First-principles data

Formula; Symmetry; System; Functional; Remark; Volume [Å^3/atom]; experimental value
Ba2BiSb3Se8; Cm; -; rev-vdW-DF2; -; 30.7; -
Mg2CdZn4O7; R3m; -1.5% [0001] uniaxial strain; MACE-MPA-0 (machine-learned potential); -; 12.9; -
Tl2MnSiTe4; I-42m; -; HSE06 hybrid DFT; -; 32.1; -
GeSiC; I-4m2; -; r2SCAN meta-GGA; -; 14.0; -
C6H6BIO2; P-1; at p = 1 GPa; r2SCAN+D3(BJ); -; 10.9; C6H6BIO2 (P-1) at ambient pressure: volume = 12.37 Å³/atom (193 K, diffraction)
PbGeAs2; I-42d; at p = 3 GPa; TM; doubtful: it relaxed to a cell whose proportions differ from the given one's by over 8%; 23.4; -
U4ReOsAl6; P-3m1; +3% uniaxial strain along [0001]; DFT (PBEsol); -; 17.9; -
Cd5HgO6; C2/m; (001)-plane biaxial strain: -0.8%; DFT (PBEsol); -; 13.2; -